Simulation summary

Task: estimate the PET-OMAD-S (machine-learned potential) result for PtAgCu2 (Pmm2).
Answer: cell volume per atom 13.7 A^3/atom

Task: estimate the MACE-MPA-0 (machine-learned potential) result for Co (Fm-3m).
Answer: cell volume per atom 10.9 A^3/atom
Measurements on Co (Fm-3m) find a volume of 11.17 Å³/atom (diffraction).